According to DFT (PBEsol), Cu2O in Fm-3m has a density of states within about 0.2 eV of the Fermi level of 0.953 states/eV per atom and a mean Fermi velocity of 1.214 10⁵ m/s.
According to DFT (r2SCAN), NbN in Fm-3m (remark: doubtful: the cell's symmetry or starting geometry may have kept it from a lower structure) has a volume of 10.7 Å³ per atom. In experiments on it, the volume is 10.57 Å³/atom (diffraction).